Computed values

Crystal  Space group  System  Functional  Remark  Volume [Å³ per atom]  experiment
Br4ORbTa  C2  -  HSE06+D3(BJ)  -  27.0  -
Al2BrCuS3  Cm  -  PBEsol+U  -  21.0  -
In2Ni  I4/mcm  -  optB86b-vdW  -  18.6  -
ordered Ba0.5Sr0.5F2  P4/nmm  (2,2) superlattice  DFT-PBEsol  -  17.6  -
Al3La3RhSn2  P-62m  -  DFT-PBEsol  -  23.9  -
CSc3Zn  P63/m  -  DFT (r2SCAN)  -  18.4  -
BCu2Se4Tl  I-4  -  SG4  -  20.5  -
In4SSeSn2  I-4  -  PET-OMAD-S (machine-learned potential)  -  31.5  -
Na3TeF  Pm-3m  -2.4% biaxial strain in the (001) plane  WC  -  19.9  -
BeZnSnPbAs4  I-4  -  BEEF-vdW  -  25.6  -
B11 CuTi  -  (110)-plane biaxial strain: -1.5%  SevenNet-l3i5 (machine-learned potential)  -  14.2  unstrained CuTi (P4/nmm): volume 14.22 Å³/atom (diffraction)
ordered In0.75Al0.25Bi  R3m  -  LDA+SOC  -  35.7  -
tellurium trioxide  R-3c  (10-10)-plane biaxial strain: -1.6%  PET-MAD-S 1.6 (machine-learned potential)  -  11.3  unstrained TeO3 (R-3c): volume 11.27 Å³/atom (diffraction)
CuGeRh2  Fm-3m  -  DFT-PBEsol  -  12.9  -
BaCuZr  P4/nmm  -  HISS+SOC  -  28.4  -
Ba2BrInO3  P4/nmm  -  r2SCAN+D3(BJ)  -  19.9  -
TiTaNb2  F-43m  -  DFT (LDA)  -  16.8  -
Rh6ScZr  P4/mmm  -  DFT (r2SCAN)  -  15.0  -
Ba2MgCaSe4  P2/m  -  DFT-PBEsol  -  28.6  -
CN4Ta2Ti3  P-6m2  -  DFT (r2SCAN)  doubtful  10.4  -
InGa5P3As3  P3m1  -  TPSSh  -  22.5  -
CuNb2Sb3  P-4m2  -  TM  -  19.2  -
CuRhScZr  F-43m  at a pressure of 12 GPa  TM  -  15.8  -
AlAsIn4Sb4  Imm2  -  DFT-PBEsol  -  32.0  -
Sr4Te3  R-3m  at a pressure of 1.5 GPa  r2SCAN+rVV10  -  38.8  -
C4MoTa2Zr  Pmmm  -  BEEF-vdW  -  11.4  -
Ag2YZn2  I4/mmm  (110)-plane biaxial strain: +2.4%  HSEsol  -  19.5  -
BeCd2SeTe2  P3m1  -  revTPSS  -  28.7  -
S2Sc3Se2  C2/m  (001)-plane biaxial strain: +3%  MACE-MPA-0 (machine-learned potential)  -  22.4  -
PtS4Ti  P-3m1  -  rVV10  -  19.7  -
Pt2RhSn  P4/mmm  +1.2% axial strain in the [110] direction  hybrid DFT (HSE06)  -  15.7  -
aluminum arsenide  P42/mnm  -3.6% axial strain in the [110] direction  DFT (LDA)  -  23.2  unstrained AlAs (F-43m): volume 22.67 Å³/atom (diffraction)